Simulation summary

At the HSE06 hybrid DFT level, Lu2AuO2F3 [R-3m] shows a mean atomic volume of 14.9 Å³ per atom.

According to DFT (PBE), Na3Cr4O8 (sodium chromium oxide) [R-3m, no. 166] has a mean atomic volume of 10.6 Å³ per atom.

According to r2SCAN+rVV10, NaCu2VSe4 (sodium copper vanadium selenide) [Ama2, no. 40] has a mean atomic volume of 23.1 Å³ per atom.

Experiment gives AgP2 (P21/c) a volume of 18.76 Å³/atom (diffraction). According to HSEsol, AgP2 (silver phosphide) [P21/c, no. 14] has a mean atomic volume of 18.4 Å³ per atom.

At the r2SCAN+rVV10 level, RaBa2Br6 (radium barium bromide) [P-62m, no. 189] shows a mean atomic volume of 34.4 Å³ per atom.

At the r2SCAN meta-GGA level, Ti2CuN (titanium copper nitride) [P63/mmc, no. 194] shows a mean atomic volume of 12.4 Å³ per atom.

According to r2SCAN+rVV10, I-WCu2Se4 has a mean atomic volume of 23.5 Å³ per atom.

Measurements on Zr3N4 (I-43d) find a volume of 10.94 Å³/atom (diffraction). According to DFT (PBE), Zr3N4 [P63] has a mean atomic volume of 15.2 Å³ per atom.

Experimentally, RbAg3S2 (C2/m) has a volume of 23.08 Å³/atom (diffraction). At the r2SCAN meta-GGA level, RbAg3S2 (rubidium silver sulfide) [P-3m1, no. 164] shows a mean atomic volume of 29.0 Å³ per atom.

At the r2SCAN+rVV10 level, ThHfBr8 (thorium hafnium bromide) [I-4m2, no. 119] shows a mean atomic volume of 29.5 Å³ per atom.

Experiment gives NaNbO3 (Pbcm) a volume of 11.88 Å³/atom (diffraction). At the DFT (PBE) level, NaNbO3 [Pnma] shows a mean atomic volume of 12.1 Å³ per atom.

At the r2SCAN meta-GGA level, Sc3NaO2N2 [R-3m, no. 166] shows a mean atomic volume of 11.5 Å³ per atom.

According to PBE0, SrSnN2 (strontium tin nitride) [R-3m, no. 166] has a mean atomic volume of 14.2 Å³ per atom.

According to r2SCAN meta-GGA, Hg2FePd3Se6 (mercury iron palladium selenide) [P-3m1, no. 164] has a mean atomic volume of 21.1 Å³ per atom.

As measured, VF3 (R-3c) has a volume of 12.95 Å³/atom (diffraction). According to DFT (PBE), VF3 (vanadium fluoride) [R-3c, no. 167] has a mean atomic volume of 13.6 Å³ per atom.

According to r2SCAN meta-GGA, LiLuPb [P63/mmc] has a mean atomic volume of 22.5 Å³ per atom.

At the r2SCAN+rVV10 level, Li4Eu3Sb4 (lithium europium antimonide) [Immm, no. 71] shows a mean atomic volume of 24.3 Å³ per atom.

According to DFT (PBEsol), LiH6AsO6 [P31c, no. 159] has a mean atomic volume of 7.2 Å³ per atom.

According to DFT (PBE), KIrS2 (potassium iridium sulfide) [R-3m, no. 166] has a mean atomic volume of 20.4 Å³ per atom.

In experiments on Ag3SI (R3), the volume is 23.27 Å³/atom (diffraction). According to r2SCAN+D4, Ag3SI [R3] has a mean atomic volume of 23.1 Å³ per atom.

According to DFT (PBE), Cr2Rh4ZnGe [P4/mmm] has a mean atomic volume of 13.8 Å³ per atom.

According to r2SCAN+D4, Te2Cl [C2/m, no. 12] has a mean atomic volume of 32.1 Å³ per atom.

At the r2SCAN meta-GGA level, CuB5S4 [I-4, no. 82] shows a mean atomic volume of 11.7 Å³ per atom.

At the r2SCAN meta-GGA level, Heusler CuNi2Sb shows a mean atomic volume of 13.0 Å³ per atom.

At the r2SCAN meta-GGA level, MnFeB (manganese iron boride) [Fmmm, no. 69] shows a mean atomic volume of 9.3 Å³ per atom.

According to r2SCAN+U+rVV10, Co(OH)2F [P212121] has a mean atomic volume of 7.2 Å³ per atom.

At the r2SCAN+rVV10 level, PtI2 [R-3] shows a mean atomic volume of 33.3 Å³ per atom.

According to r2SCAN meta-GGA, SrCu2PdO4 [P4/mmm] has a mean atomic volume of 13.6 Å³ per atom.

At the r2SCAN+rVV10 level, SrN6 [Fddd, no. 70] shows a mean atomic volume of 14.6 Å³ per atom.

Experimentally, IO2 (P21/c) has a volume of 16.22 Å³/atom (298 K, diffraction). According to r2SCAN meta-GGA, IO2 [P21/c, no. 14] has a mean atomic volume of 16.7 Å³ per atom.

According to r2SCAN meta-GGA, In3SbAs2 [Imm2, no. 44] has a mean atomic volume of 30.6 Å³ per atom.

According to r2SCAN meta-GGA, MgInAlF6 (magnesium indium aluminum fluoride) [Imma, no. 74] (spin polarisation off) has a mean atomic volume of 13.8 Å³ per atom.